DFT results

formula  symmetry  method  remark  highest phonon wavenumber at q = 0 (without LO–TO splitting) [cm-1]  experiment
rocksalt rubidium chloride  Fm$\bar{3}$m, #225  GGA-PBE  without LO-TO splitting  102  RbCl (Fm-3m): highest zone-centre phonon 118 cm⁻¹ (film, far-infrared transmission)
Mg2CdZnSe4  R-3m  MACE-MPA-0 (machine-learned potential)  without LO-TO splitting  281  -